DFT results

crystal; symmetry; theory; mean atomic volume [Å^3/atom]; experiment
CaTc3Rh3P4; P-6m2; PBEsol; 14; -
L12 Zr3Al; -; r2SCAN; 21; volume = 21.18 Å³/atom (diffraction)
CaSm2Pd2; C2/m; r2SCAN; 27; -
Sr2Al6O11; Pnnm; r2SCAN; 12; volume = 11.84 Å³/atom (diffraction)
LiCuO2; C2/m; r2SCAN+rVV10; 9; -
CoPt3Sb8; R-3; r2SCAN; 22; -
CdGa2Se2S2; P2_1; HSE06+D3; 23; -
TbRhSn; P-62m; r2SCAN; 21; -